| Crystal | Space group | Case | observed | Theory | Remark | Total magnetic moment per atom [μB per atom] |
|---|---|---|---|---|---|---|
| manganese(II) telluride | P6_3/mmc, hexagonal | - | - | LDA (VWN) | - | 0.00 |
| Mn3SnN | R-3m, rhombohedral | - | Mn3SnN (perovskite, Pm-3m): saturation moment per atom 0.396 μB (ferromagnetic, per Mn atom) | optB88-vdW | - | 0.00 |
| Mn3Ni2AgP3 | Amm2 | - | - | DFT (LDA) | - | 0.67 |
| CdFeNi4O8 | F-43m, cubic | - | - | PBE+U | - | 0.00 |
| FePtMnNi | Pmmm, orthorhombic | - | - | DFT-r2SCAN | - | 2.03 |
| SrV2Si2O8 | P-3, trigonal | - | - | PBE+U | - | 0.31 |
| Fe3AlH | Pm-3m | -2.4% uniaxial strain along [110] | - | DFT-r2SCAN | - | 1.37 |
| BaFe2TiO6 | R3, rhombohedral | - | - | revPBE | - | 0.00 |
| RhCo | R-3m | - | - | optB86b-vdW | - | 0.00 |
| AsVSe4 | P-6m2 | - | - | DFT (LDA) | - | 0.14 |
| Re2Co4TlGa | R-3m, rhombohedral | - | - | DFT-PBEsol | not the ground state | 0.43 |
| Ti2Co12P7 | P-6, hexagonal | - | - | DFT-PBE | - | 0.27 |
| NbWV2O8 | P2/m, monoclinic | uniaxially strained by +2% along [100], zero transverse strain | - | DFT-PBE | - | 0.34 |
| ordered Mg0.5Zn0.5FeF5 | C2, monoclinic | - | - | DFT-r2SCAN | not the ground state | 0.71 |
| Mn2HgS3 | Imm2, orthorhombic | ferromagnetic (001) planes stacked antiferromagnetically | - | DFT (LDA) | - | 0.00 |
| ScVTe10 | - | isolated sheet, under an in-plane biaxial strain of +1.6% | - | DFT-PBEsol | - | 0.06 |
| V3MoO6 | R3, rhombohedral | - | - | DFT (LDA) | - | 0.31 |
| iron carbide | Pnma, orthorhombic | - | saturation moment per atom 1.2 μB (cementite, 291 K, average per Fe atom at 18 C) | DFT-r2SCAN | - | 1.60 |
| Ni2In-type MnPtGa | - | ferromagnetic (0001) planes stacked antiferromagnetically | MnPtGa (Ni2In type, P63/mmc): saturation moment per atom 0.8767 μB (powder, 4 K, VSM magnetometry) | DFT (LDA) | - | 0.00 |
| RuH3 | R-3c, rhombohedral | - | - | WC | - | 0.00 |
| RbCr4F13 | I-4, tetragonal | - | - | DFT-r2SCAN | - | 0.67 |
| FeCo3Si2O8 | Imma, orthorhombic | - | - | PBE+U | - | 0.07 |
| cubic double perovskite strontium nickel molybdate | - | ε_biax = +1% in the (001) plane | - | DFT-PBEsol | - | 0.20 |
| Fe3C2 | I4/mmm, tetragonal | ε_biax = +1% in the (001) plane | - | DFT-PBE | - | 0.85 |
| HfZrVN3 | Imm2, orthorhombic | ε_biax = -1% in the (001) plane | - | DFT-PBE | - | 0.23 |
| EuZn2Ge2 | P4/nmm, tetragonal | - | EuZn2Ge2 (I4/mmm): saturation moment per atom 1.32 μB (powder, in a saturating field, 2 K, magnetization at 5.5 T) | DFT-PBEsol | - | 1.37 |
| ZnMn3Te4 | P-3m1, trigonal | in the unit cell of CdMn3Te4 | - | DFT (LDA) | - | 1.55 |
| MnPSe3 | R-3 | - | - | DFT (LDA) | - | 0.00 |
| Ni2AlFe | P4/mmm, tetragonal | - | - | DFT-PBE | - | 0.83 |
| nickel | I4/mmm, tetragonal | - | Ni (fcc, Fm-3m): saturation moment per atom 0.61 μB (298 K) | rSCAN | - | 0.00 |
| CuFe7C2 | P4/mmm, tetragonal | - | - | DFT (LDA) | - | 1.31 |
| ordered Na0.25Li0.75MnO2 | C2/m, monoclinic | - | - | PBE+U | - | 0.00 |